crystal  space group  method  computed bandgap energy [eV]  experimental value
cubic perovskite SrSnO3  -  HSE06@PBE  2.7  SrSnO3 (Pnma): band gap 4.1 eV
NaLiO  F-43m  PBE0@PBE  5.1  -